At the DFT (r2SCAN) level, wurtzite InN (+1% biaxial strain in the (11-20) plane) shows a volume of 15.8 Å³/atom. Measurements on unstrained InN (P63mc) find a volume of 15.39 Å³/atom (diffraction). At the r2SCAN+rVV10 level, PbCdO2 (P4mm, #99) (at 1 GPa) shows a volume of 16.8 Å³/atom. According to DFT (PBE), NbLaO4 (Cmmm, #65) (at 1.5 GPa) has a volume of 14.9 Å³/atom. Experiment gives NbLaO4 (C2/c) at ambient pressure a volume of 13.85 Å³/atom (diffraction). At the DFT (PBEsol) level, Ga12Th (Fm-3m, #225) shows a volume of 21.8 Å³/atom. According to DFT (LDA), Hg2SSe (P3m1) (-1.2% biaxial strain in the (0001) plane) has a volume of 26.3 Å³/atom. At the DFT (PBEsol) level, vacancy-ordered double perovskite PtCs2I6 shows a volume of 39.8 Å³/atom. Experiment gives it a volume of 40.73 Å³/atom (diffraction). At the PET-OMAD-S+D3(BJ) (machine-learned potential) level, SiO2 (P6222, #180) shows a volume of 13.7 Å³/atom. In experiments on SiO2 (P6222), the volume is 13.23 Å³/atom (diffraction). According to DFT (PBE), AlGaNSb (P3m1, #156) has a volume of 19.0 Å³/atom. At the DFT (PBE) level, Co2Fe12Ru3Tm2 (R-3m, #166) shows a volume of 13.6 Å³/atom. At the PET-OMAD-S (machine-learned potential) level, ReTiNb2 (P2/m, #10) (-2.4% biaxial strain in the (001) plane) shows a volume of 15.9 Å³/atom. According to rev-vdW-DF2, MgCdPb2O4 (P4mm) (at 2 GPa) has a volume of 16.4 Å³/atom. According to PET-OMAD-S (machine-learned potential), PtNa2O2 (Immm, #71) (+0.5% uniaxial strain along [001]) has a volume of 13.7 Å³/atom. Experimentally, unstrained PtNa2O2 (Immm) has a volume of 13.71 Å³/atom (diffraction).